Simulation summary

Within r²SCAN, BaSrHfS$_{4}$ in Cmmm is found to have a V/N of 27 Å3/atom.

Within BEEF-vdW, monoclinic Ag$_{2}$CO$_{3}$ (uniaxial [100] strain of +0.75%) is found to have a V/N of 14 Å3/atom. Experimentally, unstrained Ag2CO3 (P21/m) has a volume of 12.57 Å³/atom (diffraction).

Within PBEsol, Mg$_{3}$Nb$_{2}$Se$_{8}$ in C2/m is found to have a V/N of 25 Å3/atom.

Within r2SCAN+D3(BJ), TaPt3Se8 in C2/m (at 4 GPa) is found to have a V/N of 20 Å3/atom.